{"formula": "2H-CuAlO2", "sg": "P63/mmc", "case": "-1.5% uniaxial strain along [1-100]", "xc": "r2SCAN", "remark": "without LO-TO splitting", "ω_max(Γ) [1/cm]": 872, "experiment": "unstrained CuAlO2 (delafossite, R-3m): highest zone-centre phonon 767 cm⁻¹ (powder, Raman spectroscopy)"}
{"formula": "GeNi₂SiTi₂", "sg": "R3m, no. 160", "case": "at the lattice parameters of Ti₂Pt₂GeSi", "xc": "HSE06", "remark": "without LO-TO splitting", "ω_max(Γ) [1/cm]": 280}
{"formula": "RbAgBr2", "sg": "P4/nmm", "xc": "r2SCAN", "remark": "without LO-TO splitting", "ω_max(Γ) [1/cm]": 164}
{"formula": "Hf3Fe2Ni", "sg": "P4/mmm", "case": "+3% uniaxial strain along [100]", "xc": "PBEsol", "remark": "without LO-TO splitting", "ω_max(Γ) [1/cm]": 221}